{"formula": "CaFeOS", "sg": "P21", "case": "-2.4% biaxial strain in the (100) plane", "xc": "r²SCAN+rVV10", "largest on-site spin moment [μ_B]": 3.169}
{"formula": "strontium plumbate", "sg": "I4/mcm", "xc": "PBEsol", "volume per atom [Å3/atom]": 15, "experiment": "SrPbO3 (Pnma): volume = 14.54 Å³/atom (diffraction)"}
{"formula": "PtAu", "sg": "R-3m", "xc": "LDA", "average DOS within approximately ±0.2 eV of the Fermi level [states/eV per atom]": 0.597, "mean Fermi velocity ⟨vF⟩ [10⁵ m/s]": 6.362}
{"formula": "Mn2FeOsSi8", "sg": "I4/mmm", "xc": "RPA@PBEsol", "remark": "doubtful: it includes the strain energy of another functional's geometry", "formation energy [eV atom⁻¹]": -0.2}
{"formula": "In4As2NP", "sg": "Cm", "case": "at 0.5 GPa", "xc": "r2SCAN", "volume per atom [Å3/atom]": 24}
{"formula": "ScAsSe3", "sg": "P21/m", "xc": "r2SCAN", "remark": "without LO-TO splitting", "highest optical phonon frequency at Γ [1/cm]": 283}
{"formula": "lead metaantimonate", "sg": "C2/m", "case": "on the lattice of PbV2O6", "xc": "PBEsol", "average nearest-neighbour interatomic distance [Å]": 1.944, "mean bond length between the Sb site and its 5 nearest neighbours [Å]": 1.972}
{"formula": "Hg4Te3Se", "sg": "Pm", "xc": "rVV10", "formation energy [eV atom⁻¹]": -0.1}
{"formula": "NaLi2ScP2", "sg": "P-3m1", "xc": "r2SCAN", "calculated bandgap energy [eV]": 0.6}
{"formula": "VRuNiAu", "sg": "Pmmm", "xc": "PET-OMat-S (machine-learned potential)", "formation energy [eV atom⁻¹]": 0.0}
{"formula": "TiTa2Ru", "sg": "I4/mmm", "xc": "WC", "average DOS within approximately ±0.2 eV of the Fermi level [states/eV per atom]": 0.687}
{"formula": "calcium peroxide", "sg": "Cmcm", "xc": "PBEsol", "lowest optical phonon frequency at Γ (imaginary shown as negative) [1/cm]": 27.68}